First-principles data

| compound | symmetry | system | measured | theory | result |
|---|---|---|---|---|---|
| orthorhombic Ru₂RhAgAl₆ | Amm2 | - | - | DFT-HSE06 | mean density of states in a window of roughly ±0.2 eV centred on E_F 0.240 states/eV per atom |
| orthorhombic MnGa₂SbO₈ | Cmmm | - | - | DFT-r2SCAN | cell volume per atom 10 Å^3/atom |
| orthorhombic SnTl₂GeP₄ | Fmm2 | - | - | rMS-RPBEl | mean density of states in a window of roughly ±0.2 eV centred on E_F 0.200 states/eV per atom |
| wolframite-type MgMoO₄ | P2/c | - | MgMoO4 (C2/m): formation enthalpy -329.9 kcal/mol (298 K) | DFT-r2SCAN | formation enthalpy -2.5 eV/atom |
| tetragonal Sc₈Si | I4/mmm | on the lattice of Hf8Si | - | mBEEF | computed energy band gap 0.0 eV |
| monoclinic Mo₅Pt₃Ni₂ | Cm | at 10 GPa | - | DFT-HSE06 | cell volume per atom 14 Å^3/atom |
| scheelite-type LuVO₄ | I4₁/a | +2.25% shear strain between [001] and [100] | - | EV93 | m_e* 2.29 mₑ |
| tetragonal Zr₂Si | I4/mmm | - | Zr2Si (I4/mcm): volume 19.29 Å³/atom (diffraction) | DFT-PBEsol | cell volume per atom 19 Å^3/atom |
| rhombohedral Mg₄ZnS₅ | R3m | +1.5% uniaxial strain along [11-20] | - | HSE03 | computed direct band gap 3.581 eV |
| MgLa2TiO6 | R-3 | on the lattice of MgLa2SnO6 | - | DFT-PBEsol | computed energy band gap 3.1 eV |
| orthorhombic VOF₂ | Imm2 | spins up-down-up-down | - | B3LYP | net magnetic moment μ 0.0 μ_B/atom |
| InSH | Pm | -1% uniaxial strain along [001] | - | HSE06+D3 | computed energy band gap 2.7 eV |
| Ga4Al2PSb5 | P3m1 | - | - | PBEsol0 | computed direct band gap 1.098 eV |
| Y3AgPd2Si2Ge | Amm2 | +1% uniaxial strain along [100] | - | SevenNet-0 (machine-learned potential) | cell volume per atom 20 Å^3/atom |
| Au6CuAl2 | C2/m | - | - | optB88-vdW | mean density of states in a window of roughly ±0.2 eV centred on E_F 0.283 states/eV per atom |
| monoclinic Co₃PtPd₃Al | C2/c | - | - | DFT-PBEsol | net magnetic moment μ 0.7 μ_B/atom |